DFT results

According to PBE, GaAl3O6 (R-3) has a volume of 9.0 Å³/atom.
According to revPBE, alpha-Ga2O3 (R-3c) (at 1.5 GPa) has a volume of 10.3 Å³/atom. In experiments on Ga2O3 (C2/m) at ambient pressure, the volume is 10.44 Å³/atom (273 K, diffraction).
According to PBEsol, CsCu2F3 (Cmcm) has a volume of 16.5 Å³/atom.
According to PBE, Y5Al3O12 (P-1) has a volume of 11.5 Å³/atom.